PBE run on Pb2 Tl1 (P6/mmm) finished: N(E) within ~0.2 eV of EF = 0.543 states/eV per atom
MACE-MPA-0 (machine-learned potential) run on cubic titanium(IV) oxide (Fm3̄m) finished: average volume per atom = 9.4 Å^3/atom; vs lab value: TiO2 (P42/mnm): volume = 10.39 Å³/atom (300 K, diffraction)
SevenNet-0 (machine-learned potential) run on rock-salt titanium(III) nitride finished: modulus of rigidity (Hill average) = 144.3 GPa, VRH-averaged elastic modulus E = 372.6 GPa, elastic stiffness c11 = 645.1 GPa, elastic stiffness c12 = 122.0 GPa, elastic stiffness c44 = 94.76 GPa, VRH Poisson's ratio = 0.290; vs lab value: shear modulus = 176.2 GPa, Young's modulus = 440 GPa, C11 = 631 GPa (cubic), C12 = 165 GPa (cubic), C44 = 170 GPa (cubic), Poisson's ratio = 0.25
MACE-MPA-0 (machine-learned potential) run on ordered VMoGe₁.₅Si₂.₅ (Amm2) finished: modulus of rigidity (Hill average) = 136.5 GPa, VRH-averaged elastic modulus E = 331.2 GPa, VRH Poisson's ratio = 0.213, isotropic aggregate VP = 7.563 km s⁻¹, aggregate shear-wave velocity VS = 4.564 km s⁻¹, Debye temperature derived from elastic moduli = 626.8 K
PBEsol run on As2 Se4 Sn1 (I4̄m2) finished: computed bandgap = 0.00 eV
PBEsol run on In1 La1 N6 Sc4 (C2/m) finished: formation energy = -1.50 eV per atom
r²SCAN run on bcc indium metal finished: N(E) within ~0.2 eV of EF = 0.443 states/eV per atom, mean carrier speed at the Fermi energy = 15.94 10⁵ m/s, elastic stiffness c11 = 36.84 GPa, elastic stiffness c12 = 42.73 GPa, elastic stiffness c44 = 7.26 GPa
MACE-MPA-0 (machine-learned potential) run on Mg6 O7 Zn1 (R3̄m), uniaxial strain ∥ [112̄0]: +2%, transverse dimensions constant finished: energy relative to the unstrained structure = 3.537 meV/atom, uniaxial tensile stress (negative in compression) = 5.716 GPa
PBEsol run on Ge1 Si2 (P3̄m1), uniaxial strain ε = -1.2% along [11̄00] (remark: doubtful: the k-points may have missed a band edge, or a crossing of bands) finished: effective mass of electrons = 0.27 mₑ
RPBE run on Ge2 Nb1 Ti1 (Pmm2), constrained to the TiVGe₂ lattice finished: N(E) within ~0.2 eV of EF = 0.487 states/eV per atom, mean carrier speed at the Fermi energy = 5.380 10⁵ m/s
PBE+D3(BJ) run on Hf1 Se4 Sn1 (P3̄m1), +1.6% (0001) biaxial strain finished: ε⊥ (normal to the (0001) plane) = -0.955 %
PET-MAD-S 1.6 (machine-learned potential) run on W4Ge3Si5 (Cm) finished: modulus of rigidity (Hill average) = 158.4 GPa, VRH-averaged elastic modulus E = 372.6 GPa